monoclinic HfO₂ (#14), (001) surface plane, 10.6 Å thick layer
functional: DFT (PBE)
VBM depth below vacuum: 7.14 eV

trigonal ordered GaP₀.₂₅As₀.₂₅Sb₀.₅ (#156), point defect As_Sb⁰ (site 2 of 2), vs. pure elements, 32 atoms/cell
functional: PBE+D3
defect formation energy: -0.47 eV

orthorhombic ZnSb (Pbca)
functional: DFT (PBE)
remark: doubtful: it includes the strain energy of another functional's geometry
E_f: 0.00 eV atom⁻¹
observed: formation enthalpy = -4.552 kcal/mol, or -0.0987 eV/atom (298 K)

Ru3Co (C2/m), (001) surface, 4.6 Å film
functional: DFT (r2SCAN)
electronic density of states near the Fermi level (within about 0.2 eV): 1.397 states/eV per atom

rhombohedral TiCrI₆ (titanium chromium iodide) (#146), nanosheet, number of layers: 2
functional: PBE+D3(BJ)
cleavage energy: 0.29 J/m²

trigonal Pd₆GeSi₂ (#143), point defect Ge_Si⁰ (site 2 of 2), 27-atom simulation cell
functional: AM05
electronic density of states near the Fermi level (within about 0.4 eV): 0.226 states/eV per atom

VCrBr₅Cl, nanosheet
functional: DFT (PBEsol)
remark: doubtful
VBM depth below vacuum: 5.53 eV

rhombohedral ordered ZnSe₀.₈Te₀.₂ (#160)
functional: Stillinger-Weber (force field)
lowest zone-center optical phonon frequency (negative if imaginary): 39.85 cm-1

zinc-blende CdSe (F-43m), neutral O interstitial, 32-atom cell, Cd-rich
functional: r²SCAN+rVV10
remark: doubtful: it includes the strain energy of another functional's geometry
defect formation energy: 0.03 eV

trigonal WN (tungsten nitride) (#156), point defect Vac_N⁰, +1% biaxial strain in the (0001) plane, 36-atom supercell
functional: SCAN
electronic density of states near the Fermi level (within about 0.4 eV): 0.445 states/eV per atom

zinc-blende GaN, point defect Hᵢ⁰, supercell of 32 atoms, under gallium-rich conditions
functional: DFT (r2SCAN)
defect formation energy: 3.18 eV

hexagonal TaN (tantalum nitride) (#187), (11-20) surface plane, 5.8 Å thick layer
functional: DFT (r2SCAN)
remark: doubtful: it includes the strain energy of another functional's geometry
E_surf: 3.42 J/m²

Ge2SSe (Pmc21)
functional: rev-vdW-DF2
calculated band gap: 0.91 eV
observed: Ge2SSe (alloy, Pnma): band gap = 1.38 eV (polarised absorption and photoreflectance)

tetragonal Zr-Cr-Ru compound ZrCrRu₂ (#123), (110) surface plane, 6.7 Å thick layer
functional: DFT (PBE)
E_surf: 2.00 J/m²

face-centered cubic Ir, point defect Nᵢ⁰, 27-atom simulation cell
functional: DFT (PBEsol)
electronic density of states near the Fermi level (within about 0.4 eV): 0.898 states/eV per atom

β-brass (CuZn)
functional: DFT (PBE)
cell parameter a: 2.968 Å
crystal density: 8.189 g/cm³
⟨d_NN⟩: 2.570 Å
average distance between Cu and its 8 nearest neighbours: 2.570 Å
observed: a = 2.951 Å (CsCl type (B2)), density = 8.32 g/cm³ (zhanghengite, calculated from X-ray cell)